DFT results

[AM05] monoclinic NiMn₂Fe in P2/m, monoclinic (remark: doubtful): density of states N(E) averaged over approximately EF ± 0.2 eV = 1.518 states/eV per atom, Fermi-surface average of vF = 2.309 10⁵ m/s, spin polarization near EF = -3.47 %, max. atomic spin moment ms = 1.685 μ_B
[GGA-PBEsol] BAl3Sb2As2 in Cmm2: average volume per atom = 23 Å³ per atom
[HISS] triclinic C₈H₆N₂O₂S₄ in P1̄, triclinic, pressurized to 1.5 GPa: calculated minimum direct band gap = 2.010 eV, hole conductivity effective mass (directional harmonic mean) = 0.616 m₀
[HSEsol] tetragonal CuSrSeF in P4/nmm, tetragonal: calculated minimum direct band gap = 2.537 eV, hole conductivity effective mass (directional harmonic mean) = 0.653 m₀; vs observed: CuSrSeF (P4/nmm): band gap 2.8 eV (film, UV-vis-NIR optical transmission)
[GGA-PBEsol] tetragonal ordered Sc₀.₅Ga₀.₂₅Al₀.₂₅N in I4̄, tetragonal: hole conductivity effective mass (directional harmonic mean) = 2.657 m₀, arithmetic mean of the Voigt and Reuss shear moduli = 56.08 GPa, Hill Young's modulus EH = 151.3 GPa, C11 = 219.6 GPa, C12 = 139.2 GPa
[vdW-DF3-opt1] CdI2-type titanium(IV) telluride: E_f = -0.7 eV atom⁻¹; vs observed: formation enthalpy -50.9 kcal/mol
[GGA-PBEsol] tetragonal Li₂Au₄Y in I4/mmm, tetragonal: E_f = -0.7 eV atom⁻¹
[r²SCAN] rhombohedral ZrBaN₂ in R3̄m, rhombohedral, (101̄0) biaxial strain, ε = +0.8% (remark: doubtful: the average over energy may be far from the value at the Fermi level itself, and can even change the other way): density of states N(E) averaged over approximately EF ± 0.2 eV = 0.076 states/eV per atom
[PBEsol+DMFT] FePt3 in I4/mmm (remark: not the ground state): largest screened d-shell local moment in the paramagnetic phase = 2.751 μ_B, max. d-shell μ_inst = 2.930 μ_B
[MACE-MPA-0 (machine-learned potential)] triclinic ordered YAl₀.₂₅In₀.₇₅O₃ in P1̄, triclinic: lowest zone-center optical phonon frequency (negative if imaginary) = 84.32 cm⁻¹
[r²SCAN] orthorhombic HMnOCl in Cmc2₁, orthorhombic: calculated bandgap energy = 3.2 eV
[r2SCAN+rVV10] rhombohedral CuCo₃VTa in R3m, rhombohedral (remark: doubtful: the cells may be in different spin or electronic states, so their differences needn't come from the stated change): density of states N(E) averaged over approximately EF ± 0.2 eV = 1.111 states/eV per atom
[HSE06+D3] monoclinic hafnium triselenide in P2₁/m, monoclinic, ε = +1.5% along [010], all other strain components zero: calculated minimum direct band gap = 1.462 eV, E(ε) − E(0) = 2.472 meV atom⁻¹, σ (uniaxial, tension positive) = 1.987 GPa
[SevenNet-l3i5 (machine-learned potential)] tetragonal AlIr₇ in I4/mmm, tetragonal: E_f = -0.2 eV atom⁻¹
[r²SCAN] SrCaMo2O8 in I-4 (remark: doubtful): hole conductivity effective mass (directional harmonic mean) = 2.340 m₀
[OFR2] NiAgAl3 in Cm: density of states N(E) averaged over approximately EF ± 0.2 eV = 0.294 states/eV per atom
[optPBE-vdW] trigonal TiSn₂S₆ in P3̄1m, trigonal: average volume per atom = 23 Å³ per atom
[MACE-MPA-0 (machine-learned potential)] monoclinic Cu₈AgNiPt₂ in P2/m, monoclinic (remark: without LO-TO splitting): top zone-centre optical mode = 230 cm⁻¹
[PET-MAD-S 1.6 (machine-learned potential)] SrMgPd2Hg in I-4m2: C44 = 21.81 GPa, Poisson's ratio from the Hill-averaged bulk and shear moduli = 0.371, polycrystalline longitudinal sound velocity = 3.437 km/s, polycrystalline transverse sound velocity = 1.558 km/s, elastic Debye temperature θD = 186.4 K
[SevenNet-0 (machine-learned potential)] orthorhombic In₅La₄Se₁₃ in Pbam, orthorhombic: average volume per atom = 28 Å³ per atom
[GGA-PBEsol] Fe2Co4Pd in R3m: E_f = 0.1 eV atom⁻¹
[r²SCAN] tetragonal RuMo₂Ti₂ in I4/mmm, tetragonal, +1.2% uniaxial deformation along [100]: c-axis length = 15.66 angstrom, crystal density = 8.428 g/cm^3, mean distance to the closest neighbouring atom = 2.669 angstrom, shortest Ru–X distance (X in the first shell) = 2.678 angstrom, largest Ru–ligand distance in the first coordination shell = 2.678 angstrom, mean transverse normal strain = -0.261 %
[r²SCAN] tetragonal SnNa₂BrI₃ in I4mm, tetragonal, pressurized to 6 GPa (remark: doubtful: the k-mesh, or the interpolation on it, may be too coarse): electron band mass = 0.08 m₀
[r²SCAN] tetragonal InPd₂Hf in P4/mmm, tetragonal (remark: without LO-TO splitting): top zone-centre optical mode = 163 cm⁻¹
[rVV10] trigonal VTiS₂Se₂ in P3̄m1, trigonal: crystal density = 4.413 g/cm^3, mean distance to the closest neighbouring atom = 2.484 angstrom, cell length a = 3.426 angstrom, c-axis length = 11.88 angstrom, mean Ti-site bond distance (CN = 6) = 2.443 angstrom
[HSE06+D3(BJ)] monoclinic C₆F₄Cl₂ in P2₁/c, monoclinic (remark: doubtful: it includes the strain energy of another functional's geometry): E_f = -0.7 eV atom⁻¹
[SCAN+rVV10] tetragonal Sb₂B₃N₅ in I4̄m2, tetragonal: density of states N(E) averaged over approximately EF ± 0.2 eV = 0.127 states/eV per atom
[r2SCAN+SOC] hexagonal MgMoTiC in P6₃mc, hexagonal: E_f = -0.3 eV atom⁻¹
[r²SCAN] hexagonal silver aluminium oxide in P6₃/mmc, hexagonal, +1.2% shear deformation between [112̄0] and [11̄00]: calculated minimum direct band gap = 2.996 eV
[LDA] cubic PtIr₃Rh₄Mn₄Si₄ in P4̄3m, cubic: density of states N(E) averaged over approximately EF ± 0.4 eV = 0.722 states/eV per atom, spin polarization near EF = -25.44 %, max. atomic spin moment ms = 3.442 μ_B
[TASK] Zn2LaSi2 in P4/mmm: calculated bandgap energy = 0.0 eV
[GGA-PBEsol] monoclinic Ag₂SiSe₃ in Cc, monoclinic, pressurized to 1.5 GPa: average volume per atom = 22 Å³ per atom